MoNb2P4Ta in #187 by PBE => density of states within about 0.4 eV of the Fermi level 0.343 states/eV per atom
ordered Hf0.5Zr0.5NbO4 in #3 by PBEsol => density of states within about 0.4 eV of the Fermi level 0.448 states/eV per atom
AsPd3 in #82 by PBE => density of states within about 0.4 eV of the Fermi level 0.434 states/eV per atom
Co2NiRuSi8 in #10, biaxial ε∥ = -2.4%, (100) plane by PBE => density of states within about 0.4 eV of the Fermi level 0.357 states/eV per atom, energy relative to the unstrained cell 11.17 meV/atom, mean in-plane stress, positive in tension -5.251 GPa
Ni3B in Pnma, +2.4% uniaxial strain along [010], other dimensions held by PBEsol => density of states within about 0.4 eV of the Fermi level 0.904 states/eV per atom, energy relative to the unstrained cell 5.517 meV/atom, uniaxial stress, positive in tension 7.848 GPa
rutile tungsten(IV) oxide by WC (remark: doubtful) => density of states within about 0.4 eV of the Fermi level 0.260 states/eV per atom
Al3Sb3Zr10 in #189 by LAK => density of states within about 0.4 eV of the Fermi level 0.535 states/eV per atom
C2SiTa in #156 by rev-vdW-DF2 => density of states within about 0.4 eV of the Fermi level 0.213 states/eV per atom
Cr3NaN in P-4m2 by LDA => density of states within about 0.4 eV of the Fermi level 0.779 states/eV per atom, largest spin moment on one atom 2.964 μB
Ti3W2VN6 in Amm2 by WC => density of states within about 0.4 eV of the Fermi level 0.418 states/eV per atom
O4PV in #65, biaxial ε∥ = +1.2%, (001) plane by PBEsol => density of states within about 0.4 eV of the Fermi level 0.373 states/eV per atom, largest spin moment on one atom 1.046 μB, energy relative to the unstrained cell 4.089 meV/atom, mean in-plane stress, positive in tension 6.053 GPa [experiment: unstrained O4PV (Cmcm): ordered moment 0.8 μB (for V, 2 K, neutron powder diffraction)]
GeMn4S8 in #216 by PBE => density of states within about 0.4 eV of the Fermi level 0.365 states/eV per atom, spin polarisation near the Fermi level 24.65 %, largest spin moment on one atom 0.973 μB
cubic scandium dodecaboride, biaxial ε∥ = -2.25%, (110) plane by LDA => density of states within about 0.4 eV of the Fermi level 0.078 states/eV per atom
NbO8Ti2V in #47, biaxial ε∥ = -1%, (100) plane by PBE => density of states within about 0.4 eV of the Fermi level 0.412 states/eV per atom, spin polarisation near the Fermi level 65.48 %, largest spin moment on one atom 1.284 μB
O8Ru3W in #148 by LDA => density of states within about 0.4 eV of the Fermi level 0.623 states/eV per atom
Cu7Mo6 in #166, biaxial ε∥ = +1%, (0001) plane by LDA => density of states within about 0.4 eV of the Fermi level 0.798 states/eV per atom, energy relative to the unstrained cell 3.442 meV/atom, mean in-plane stress, positive in tension 4.340 GPa